First-principles data

When a Cu interstitial in ScAl3N4 (No. 8) is calculated with the study of a defect (r2SCAN, against HSE06's band edges, with one trapped carrier's self-interaction removed), the defect's formation energy in mid-gap, under the growth that favours it is 3.17 eV and the mid-gap cost of interstitial Cu from its element is 3.17 eV.

When Bi2O2Se (001) (No. 139) is calculated with r2SCAN+rVV10 (remark: about 1.2 eV less on a face of like energy), the semilocal electron affinity is 4.83 eV and the semilocal ionisation energy is 5.65 eV. Experiment gives Bi2O2Se (I4/mmm) an ionisation energy of 5.1 eV (n-type, valence band level).

When the (012) surface of Zr2CoP (P21/m) (slab: large) is calculated with RPBE, the adsorption energy of Cl by RPBE is -2.11 eV.

When TaAs (103) (No. 109) is calculated with RPBE (remark: on the As side of (103), C next to As and Ta, O to Ta, at a higher saddle than the lowest, with the bond at 1.30 Å), the transition-state energy for splitting CO2 in RPBE is 0.68 eV.

When ZnZrNb2O8 (No. 3) is calculated with DFT-HSE06, the computed band gap is 4.86 eV.

We ran r2SCAN+U+rVV10 on Ca2ScTaO6 (No. 14) and found that its energy of formation is -3.59 eV per atom.

We ran DFT-r2SCAN on HfTaRe (011) (No. 74) and found that its work function is 3.02 eV.

When Sr3Hf2O7 (Cmc21) is calculated with DFT-HSE06, the computed least direct gap is 5.84 eV.

When BaMnO4 (Pnma) is calculated with DFT-r2SCAN, the volume is 15.2 Å³ per atom. When it is measured, the volume is 15.10 Å³/atom (diffraction).

We ran r2SCAN+rVV10 on the (0001) surface of beta-InSe (P63/mmc) and found that its ionization potential is 5.94 eV.

When a neutral vacant Ga site in LaRhGa3 (No. 63) is calculated with DFT-r2SCAN, the change of the net moment by a vacancy is 0.00 μB.

We ran DFT-r2SCAN on a Mg interstitial in InIr2O6 (No. 11) and found that its volume that one added Mg atom takes up is 8.5 Å³ and its change of the cell's net moment with one Mg atom added is 0.66 μB.

We ran RPBE on Cu15Zn4In (001) (No. 123) (remark: relaxed again to a volume 8% larger than its try's) and found that its adsorption energy of H by RPBE is 0.014 eV, its adsorption energy of CO by RPBE is -0.64 eV and its adsorption energy of H less that of CO by RPBE is 0.66 eV.

We ran r2SCAN+rVV10 on Nb9O21(AsO4) (C2) and found that its energy of formation is -2.77 eV per atom.

We ran DFT-r2SCAN on Sc2Ni3IrSi4 (103) (No. 99) (slab: large) and found that its adsorption energy of F by r2SCAN is -2.034 eV.

When Ba24Ge7O36(CO4) (I-4m2) is calculated with DFT-r2SCAN, the energy of formation is -2.71 eV per atom.